Simulation summary

According to GFN1-xTB (tight binding), zinc blende GaN (-1.5% uniaxial strain along [111]) has a volume per atom of 12.8 Å^3/atom. In the lab, unstrained GaN (P63mc) shows a volume of 11.52 Å³/atom (diffraction).

At the GGA-PBEsol level, Tl5Bi3 [I4/mcm] (+1.5% uniaxial strain along [100]) shows an average DOS within approximately ±0.4 eV of the Fermi level of 0.506 states/eV per atom.

At the AM05 level, hcp Zr shows an average DOS within approximately ±0.2 eV of the Fermi level of 1.020 states/eV per atom and a mean carrier speed at the Fermi energy of 2.887 10⁵ m/s.

At the GGA-PBEsol level, Sc$_{2}$GaAlO$_{6}$ [Cm, monoclinic] (remark: doubtful) shows a m$_{h}$* (harmonic average over directions) of 1.745 m_0.

According to EAM (force field), hcp Re [P63/mmc] (+0.8% uniaxial strain along [1-100]) has a volume per atom of 14.8 Å^3/atom. Experiment gives unstrained Re (P63/mmc) a volume of 14.71 Å³/atom (diffraction).

At the GGA-PBE level, TaNb2Mo3Co7 [R3m] shows an average DOS within approximately ±0.4 eV of the Fermi level of 1.252 states/eV per atom, a spin polarization P close to the Fermi level of -1.48 % and a maximum local spin moment of 0.369 μB.

At the GGA-PBE level, Ti$_{2}$RuFeO$_{6}$ [R3, rhombohedral] shows a density ρ of 5.508 g/cc, an average nearest-neighbor distance ⟨d$_{NN}$⟩ of 1.957 Å, a cell length a of 5.036 Å, a unit-cell edge length c of 14.36 Å and an average of the 6 shortest interatomic distances from the Ti site of 2.029 Å.

According to DFT-LDA, YInAlN$_{3}$ [Imm2, orthorhombic] has a calculated energy band gap of 1.36 eV.

At the GGA-PBE level, CoNiZnSn [P4mm] (-2.4% biaxial strain in the (001) plane) shows a volume per atom of 13.6 Å^3/atom.

According to GGA-PBEsol, Mn6GaAl [Cmmm] (+0.8% biaxial strain in the (001) plane) has a maximum first-shell bond length around gallium of 2.657 Å and a lattice strain Δd/d$_{0}$ of the (001) planes of -0.446 %.

At the PET-OMat-S (machine-learned potential) level, ReMnAl$_{2}$Ge$_{2}$ [P$\bar{4}$m2, tetragonal] shows a frequency of the lowest Γ-point optical mode (negative values denote imaginary frequencies) of 92.81 cm^-1.

According to GGA-PBE, monoclinic Ga$_{2}$S$_{3}$ [Cc, monoclinic] has a volume per atom of 22.9 Å^3/atom. In the lab, it shows a volume of 21.34 Å³/atom (294 K, diffraction).